Calculated properties

Calculations on TiRh2Al3 (space group P4/mmm) (+0.75% biaxial strain in the (001) plane) with HISS yield a V/N of 14.1 Å³/atom.
Calculations on ZrAlC2 (space group #123) with DFT-r2SCAN yield a mass density of 5.047 g cm⁻³, a ⟨d_NN⟩ of 2.222 Å, an a-axis lattice constant of 3.245 Å, a c of 4.445 Å and a mean Zr-site bond distance (CN = 6) of 2.270 Å.
With r²SCAN+D3(BJ), we obtain for Sn4SiS4Se6 (space group #156) a formation energy per atom of -0.45 eV/atom.
Calculations on Al3InTe4 (space group I-42m) with PET-OMat-S (machine-learned potential) yield a maximum phonon frequency at Γ (simulation cell) of 286.0 cm-1.
Calculations on In3AlAs2Sb2 (space group #35) (-1% uniaxial strain along [010]) with DFT-HSE06 yield a calculated band-gap energy of 0.58 eV.
Calculations on Au4Cu (space group #139) with DFT-PBEsol yield a product of resistivity and electron mean free path along the c direction of 9.413 10⁻¹⁶ Ω m².
Calculations on Mg2ZnO3 (space group #139) (+1.2% uniaxial strain along [110]) with AM05 yield a V/N of 9.7 Å³/atom.
With DFT-r2SCAN, we obtain for rubidium iodate (RbIO3) (space group #160) a calculated direct band gap of 3.235 eV. When it is measured, the optical gap is 4.0 eV (at an unstated temperature).
Calculations on BaCaF2 (space group #166) with PET-MAD-S 1.6 (machine-learned potential) yield a frequency of the lowest Γ-point optical mode (negative values denote imaginary frequencies) of 111.0 cm-1.
With HSE06+D3, we obtain for AgHS (space group #39) (+1.5% biaxial strain in the (100) plane) a frequency of the lowest Γ-point optical mode (negative values denote imaginary frequencies) of 47.95 cm-1.
With PET-MAD-S 1.6 (machine-learned potential), we obtain for K2HfWO6 (space group #225) a longitudinal sound speed in the polycrystalline material of 6.760 km s⁻¹, a polycrystalline shear wave velocity of 3.951 km s⁻¹ and a Debye temperature Θ_D from the average sound velocity of 555.6 K.
With DFT (LDA), we obtain for GaB2NSb2 (space group #156) a DOS within ~0.2 eV of E_F of 0.081 states/eV per atom.